Calculated properties

When ordered Mg0.6Cd0.4O (space group No. 166) is calculated with DFT (PBE), the unit-cell edge length a is 3.140 Å, the unit-cell parameter c is 39.24 Å, the ρ is 5.617 g/cm3, the nearest-neighbor distance averaged over all atoms is 2.195 Å and the average distance from Cd to its 6 nearest neighbors is 2.357 Å.
When a (110)-oriented surface of chalcopyrite silver gallium sulfide (8.0 Å film) is calculated with rev-vdW-DF2, the valence band maximum below the vacuum level is 6.2 eV.
When a (110)-oriented surface of stishovite (silica) (15.0 Å film) is calculated with DFT (PBE), the surface energy γ is 1.1 J m-2. As measured, SiO2 (amorphous) has a mean surface energy of 0.259 J/m² (296 K, surface in air, HF solution calorimetry).
We ran DFT (PBE) on a (110)-oriented surface of β-nickel monoaluminide (16.4 Å film) and found that its nearest-neighbor distance averaged over all atoms is 2.479 Å, its slab thickness between the outermost nuclei is 14.47 Å and its min. internuclear distance is 2.420 Å.
When CsPbBr2Cl (space group No. 123) is calculated with DFT (PBEsol), the electron band mass is 0.20 m₀.
When a (110)-oriented surface of zinc-blende boron phosphide (8.0 Å film) is calculated with DFT (PBEsol), the surface energy γ is 2.2 J m-2.
When N-site O in Zr3CN2 (space group No. 139) (25% O) is calculated with r2SCAN meta-GGA, the unit-cell edge length a is 3.268 Å, the unit-cell parameter c is 13.94 Å, the average distance from the impurity site to the 6 nearest atoms is 2.343 Å and the relative change in volume per atom is -0.033 %.
We ran DFT (PBEsol) on MgCdSn2O6 (space group No. 146) and found that its single-crystal elastic constant C13 is 84.44 GPa, its single-crystal elastic constant C33 is 186.6 GPa, its single-crystal elastic constant C44 is 48.89 GPa and its VRH Poisson's ratio is 0.315.
When a (11-20)-oriented surface of SnGe2SeTe2 (space group No. 156) (4.2 Å film) is calculated with DFT (PBEsol), the EA is 4.0 eV.
We ran DFT-LDA on a two-dimensional crystal of GeSSe (space group No. 10) (2 layers) and found that its average DOS within approximately ±0.2 eV of the Fermi level is 0.147 states/eV per atom.
We ran DFT (PBEsol) on Ga4Al3Sb7 (space group No. 8) and found that its unit-cell edge length a is 7.519 Å, its lattice parameter b is 4.341 Å and its unit-cell parameter c is 24.91 Å.
We ran DFT (PBEsol) on a (100)-oriented surface of SRO (SrRuO3) (space group No. 62) (11.0 Å film) and found that its electron work function is 4.6 eV. In the lab, SrRuO3 (perovskite, Pnma) shows a work function of 5.2 eV.
When ordered Si0.5Sn0.5 (space group No. 216) is calculated with DFT (PBE), the highest Γ-point phonon frequency of the simulation cell is 334.2 cm⁻¹.
When a (110)-oriented surface of B2 NiMn (8.1 Å film) is calculated with revPBE, the average DOS within approximately ±0.2 eV of the Fermi level is 0.573 states/eV per atom, the spin polarisation near the Fermi level is -29.98 % and the largest on-site spin moment is 3.860 μB.
When S-site P in GeSnSTe (space group No. 160) (1 in 7) is calculated with DFT (PBE), the unit-cell edge length a is 4.145 Å, the unit-cell parameter c is 21.61 Å, the average distance from the impurity site to the 6 nearest atoms is 2.787 Å and the relative change in volume per atom is -2.657 %.
We ran DFT (PBE) on ordered HgSe0.4Te0.6 (space group No. 8) and found that its unit-cell edge length a is 7.961 Å, its lattice parameter b is 4.595 Å and its unit-cell parameter c is 18.95 Å.
When a (110)-oriented surface of HfTaC2 (space group No. 123) (9.0 Å film) is calculated with DFT (PBEsol), the surface energy γ is 1.8 J m-2.
We ran DFT (PBE) on BaCo2P2O8 (space group No. 148) (remark: doubtful) and found that its average DOS within approximately ±0.4 eV of the Fermi level is 0.314 states/eV per atom and its spin polarisation near the Fermi level is -99.63 %.
We ran r2SCAN meta-GGA on Ba substituting for Cs in rock-salt CsF (space group Fm-3m) (1 in 16) and found that its ΔE_sub is 0.3 eV.
When Co substituting for Cu (site 1 of 3) in AgCu5Sn2 (space group Amm2) (1 in 20) is calculated with DFT (PBEsol), the ΔE_sub is 0.4 eV.
We ran DFT (PBEsol) on a two-dimensional crystal of WSSe (space group No. 160) (1 layer) and found that its calculated smallest valence-to-conduction band gap at the same k-point is 1.855 eV. Measurements on WSSe (alloy, P63/mmc) find an optical gap of 1.77 eV (1 layer, micro-photoluminescence peak).
We ran HSE06 hybrid DFT on the (10-10) surface of SnPb2SeTe2 (space group P-3m1) (15.4 Å film) and found that its calculated smallest valence-to-conduction band gap at the same k-point is 0.759 eV.
We ran PET-OMAD-S (machine-learned potential) on V6CdGe (space group No. 200) and found that its V/N is 14 A^3/atom.
When a neutral Y-site vacancy in D019 yttrium trialuminide (space group No. 194) (24-atom cell, Al-rich) is calculated with r2SCAN meta-GGA, the formation enthalpy is 1.7 eV.